Simulation summary

| crystal | symmetry | expt. | theory | atomic volume [Å³/atom] |
|---|---|---|---|---|
| Ag2CuCl6 | P2_1/c, no. 14 | - | r2SCAN+U+rVV10 | 22.5 |
| Ba3YPt2O9 | P-3m1 | - | r2SCAN | 14.2 |
| Hf3Zr2Si4 | P2_1/c, no. 14 | - | r2SCAN | 18.0 |
| Sn4SbAsTe2 | P2/m, no. 10 | - | r2SCAN+rVV10 | 28.4 |
| Sr2AgZn3 | Fmmm, no. 69 | - | r2SCAN | 25.6 |
| LaAgTa2O7 | I-4m2, no. 119 | - | r2SCAN | 14.8 |
| TlLaMgBr6 | P-31c, no. 163 | - | r2SCAN+rVV10 | 35.1 |
| Cr(NH3)4(OH)Cl2·2H2O | P-1, no. 2 | CrH17N4Cl2O3 (P21/c): volume 9.15 Å³/atom (diffraction) | r2SCAN+U+rVV10 | 8.6 |
| KMgPu2Cl8 | P2/m, no. 10 | - | r2SCAN+rVV10 | 28.5 |
| Rb4PbO3 | Pbca | volume 24.84 Å³/atom (diffraction) | r2SCAN | 25.0 |
| La2GeSi2 | Cmcm | - | r2SCAN | 23.9 |
| Tl5Te2Cl | I4/mcm, no. 140 | - | r2SCAN+rVV10 | 32.0 |
| Na2LiNpBr6 | R3 | - | r2SCAN+rVV10 | 29.4 |
| YRh2CuB | P4/mmm, no. 123 | - | r2SCAN | 14.4 |
| Ta2W3Mo2 | C2/m, no. 12 | - | r2SCAN | 16.3 |
| Co3PdAl4 | P4/mmm | - | r2SCAN | 12.2 |